{"compound": "Cu₃SnO₄", "space_group": "#42", "method": "PBEsol", "density of states within about 0.4 eV of the Fermi energy [states/eV per atom]": 0.783, "spin polarisation near the Fermi level [%]": -23.05, "largest atomic spin magnetic moment [μ_B]": 0.194}
{"compound": "nickel niobate", "space_group": "#136", "method": "PBEsol", "mean atomic volume [Å³ per atom]": 11.1, "measured": "NiNb2O6 (Pbcn): volume 11.16 Å³/atom (diffraction)"}
{"compound": "C₁₈H₁₂N₆NiS₄", "space_group": "#2", "system": "at a pressure of 1 GPa", "method": "SevenNet-l3i5+D3(BJ) (machine-learned potential)", "mean atomic volume [Å³ per atom]": 10.9, "measured": "C18H12N6NiS4 (P-1) at ambient pressure: volume 12.44 Å³/atom (100 K, diffraction)"}
{"compound": "Sn₂GaFe₅", "space_group": "#139", "method": "LDA", "remark": "doubtful: it relaxed to a cell whose proportions differ from the given one's by over 8%", "mean atomic volume [Å³ per atom]": 12.4}
{"compound": "selenium", "space_group": "#221", "system": "at a pressure of 1.5 GPa", "method": "rSCAN", "density of states within about 0.2 eV of the Fermi energy [states/eV per atom]": 0.464, "average electron speed at the Fermi level [10⁵ m/s]": 16.76}
{"compound": "TlAg₂NaSe₂", "space_group": "#164", "method": "PBEsol", "E_form [eV/atom]": -0.38}
{"compound": "Ta4Ru5Ag", "space_group": "C2/m", "method": "PET-MAD-S 1.6 (machine-learned potential)", "polycrystalline shear modulus in the Voigt-Reuss-Hill approximation [GPa]": 93.75, "E_VRH [GPa]": 245.5, "Poisson's ratio νH in the Hill approximation": 0.309, "polycrystalline longitudinal sound velocity [km s⁻¹]": 4.901, "S-wave velocity of the polycrystalline material [km s⁻¹]": 2.575, "Debye temperature derived from elastic moduli [K]": 342.4}
{"compound": "BaAgPbGa2", "space_group": "Imm2", "method": "vdW-DF", "remark": "doubtful: it includes the strain energy of another functional's geometry", "E_form [eV/atom]": -0.34}
{"compound": "Ir5GaAl4", "space_group": "P4/mmm", "method": "rSCAN", "mean atomic volume [Å³ per atom]": 13.5}
{"compound": "Ga₆AuCa", "space_group": "#123", "system": "(001) in-plane biaxial strain of -3%", "method": "MACE-MPA-0 (machine-learned potential)", "energy difference ΔE with respect to the unstrained lattice [meV atom⁻¹]": 5.132, "mean in-plane stress σ∥ (positive = tensile) [GPa]": -1.277}
{"compound": "La2AsN", "space_group": "P4/mmm", "system": "+1.2% uniaxial strain along [110]", "method": "PBEsol", "theoretical energy band gap [eV]": 0.00}
{"compound": "C₂₈H₂₀N₂O₂S₂", "space_group": "#14", "method": "rVV10", "remark": "without LO-TO splitting", "highest phonon wavenumber at q = 0 (without LO–TO splitting) [cm⁻¹]": 3153}
{"compound": "Fe2Ir", "space_group": "Cmcm", "method": "MACE-MPA-0 (machine-learned potential)", "remark": "not the ground state; without LO-TO splitting", "highest phonon wavenumber at q = 0 (without LO–TO splitting) [cm⁻¹]": 185}
{"compound": "NiAl₂", "space_group": "#140", "method": "r2SCAN", "crystal density [g cm⁻³]": 4.601, "⟨dNN⟩ [angstrom]": 2.452, "lattice parameter a [angstrom]": 5.792, "c [angstrom]": 4.847, "average distance from the Ni site to its 10 nearest neighbors [angstrom]": 2.457}
{"compound": "Be3ZnTe3S", "space_group": "R3m", "method": "HSE12", "theoretical energy band gap [eV]": 2.84}
{"compound": "Cu₆Pt₅Ni₃Co₂", "space_group": "#1", "system": "P1 configuration, 47% heteroatomic pairs", "method": "BEEF-vdW", "magnetic moment per atom [μ_B/atom]": 0.36}